O3-type sodium cobalt oxide by MACE-MPA-0 (machine-learned potential) => bulk modulus K 86 GPa
rhombohedral ordered InAl$_{0.5}$Ga$_{0.5}$Se$_3$ [R3] by PBE+D3(BJ) => volume per atom 23.3 Å^3/atom
monoclinic AsBi$_4$IO$_4$ [C2/m] by SevenNet-0 (machine-learned potential) (remark: without LO-TO splitting) => highest-frequency Γ mode without LO–TO splitting 384 cm⁻¹
tetragonal ordered GaP$_{0.4}$As$_{0.4}$Sb$_{0.2}$ [I$\bar{4}$m2], +3.6% biaxial strain in the (001) plane by PBE0 => calculated band gap 1.52 eV
hexagonal GST-225 [P$\bar{3}$m1], +2% uniaxial strain along [11-20] by HSE06@PBE => calculated band gap 0.43 eV; vs experiment: unstrained Ge2Sb2Te5 (hexagonal, P-3m1): optical gap 0.5 eV
trigonal Bi$_2$GeSb$_2$Te$_7$ [P3m1], +3% biaxial strain in the (0001) plane, other dimensions held by rev-vdW-DF2 => calculated band gap 0.24 eV
Ni4In7Sb [R3m] by SCAN => N(E) within ~0.4 eV of E$_F$ 0.427 states/eV per atom
rhombohedral lithium bismuthate [R$\bar{3}$] by SevenNet-0+D3(BJ) (machine-learned potential) => isotropic shear modulus μ (Hill approximation) 24.21 GPa, modulus of elasticity (Hill average) 65.21 GPa, C$_{11}$ 155.5 GPa, C$_{12}$ 73.65 GPa, C$_{13}$ 31.17 GPa, C$_{33}$ 93.62 GPa
In$_3$SSe$_2$, two-dimensional crystal by r2SCAN => CBM effective mass 0.22 m0
orthorhombic AgAuNi$_2$ [Pmm2] by PBEsol => N(E) within ~0.2 eV of E$_F$ 1.173 states/eV per atom, average Fermi velocity 2.360 10⁵ m/s, spin polarization around the Fermi energy -60.75 %, highest spin moment of any atom 0.361 μB
WSbF [P-6m2], at 1 GPa by LDA => volume per atom 16.7 Å^3/atom
orthorhombic CdSnTe$_2$ [Cmmm] by PBE => volume per atom 30.4 Å^3/atom
RuNiGeSi [Pm] by LDA => volume per atom 12.9 Å^3/atom
rhombohedral B$_2$N$_7$Sc$_5$ [R3m] by PBEsol => E$_{form}$ -1.11 eV per atom
germanium monoselenide, two-dimensional crystal, -1.5% biaxial strain in its plane by HSE06@PBE => calculated band gap 1.00 eV
fluorite hafnium(II) hydride by PBEsol => volume per atom 8.5 Å^3/atom; vs experiment: HfH2 (I4/mmm): volume 8.77 Å³/atom (diffraction)
IrPt3Si4 [Pm], -2.25% biaxial strain in the (001) plane by MACE-MPA-0 (machine-learned potential) => volume per atom 14.7 Å^3/atom
ZrNbN2 [R-3m] by rSCAN => N(E) within ~0.2 eV of E$_F$ 0.354 states/eV per atom, average Fermi velocity 8.386 10⁵ m/s
CrB-type calcium monosilicide by PBE => E$_{form}$ -0.54 eV per atom; vs experiment: formation enthalpy -99.21 kJ/mol, or -0.5141 eV/atom (powder, 298 K, Knudsen effusion mass spectrometry and microbalance)
Ta3VO10 [Pm] by SevenNet-l3i5 (machine-learned potential) => lowest zone-centre optic mode frequency (negative when imaginary) -147.2 cm⁻¹
LiSbSe2 [R-3m] by WC => lowest zone-centre optic mode frequency (negative when imaginary) 78.07 cm⁻¹
cubic Ba$_2$GaO$_6$Os [Fm$\bar{3}$m] by PBEsol (remark: not the ground state) => bulk modulus K 170 GPa
1T-hafnium disulphide, +1.6% biaxial strain in the (0001) plane, other dimensions held by GW (G0W0@LDA) => calculated E$_g$ (direct) 2.940 eV
orthorhombic MoNbS$_8$W$_2$ [Imm2], -4.5% uniaxial strain along [001] by PBE+D3(BJ) (remark: doubtful: the average over energy may be far from the value at the Fermi level itself, and can even change the other way) => N(E) within ~0.4 eV of E$_F$ 0.256 states/eV per atom
tetragonal zircon bismuth orthovanadate by SevenNet-0 (machine-learned potential) => volume per atom 14.9 Å^3/atom; vs experiment: volume 14.63 Å³/atom (diffraction)
monoclinic BeTe$_4$Zn$_3$ [Cc] by PBEsol (remark: doubtful: it includes the strain energy of another functional's geometry) => energy relative to the Cm ordering with 42% unlike pairs -0.083 meV per atom
trigonal MoSe$_3$TaTe [P3m1] by PET-OMat-S (machine-learned potential) (remark: doubtful: it includes the strain energy of another functional's geometry) => E$_{form}$ -0.58 eV per atom
orthorhombic Be$_3$CuO$_4$ [Amm2] by SevenNet-0 (machine-learned potential) (remark: doubtful: the cell is unstable against strain in DFT) => bulk modulus K 156 GPa
ordered Hf$_{0.75}$Zr$_{0.25}$SeTe, two-dimensional crystal, +1.5% biaxial strain in its plane by PBE => E$_{vac}$ − E$_{VBM}$ 4.79 eV
orthorhombic ordered Hf$_{0.25}$Ti$_{0.75}$O$_2$ [Cmmm], +3% biaxial strain in the (100) plane, other dimensions held by PBE+U => CBM effective mass 1.18 m0
molybdenum(IV) selenide, two-dimensional crystal by r2SCAN => average in-plane Young's modulus Y$_{2D}$ 110.7 N/m
orthorhombic GaHgInSe$_4$ [Aem2] by r2SCAN (remark: doubtful: it includes the strain energy of another functional's geometry) => E$_{form}$ -0.57 eV per atom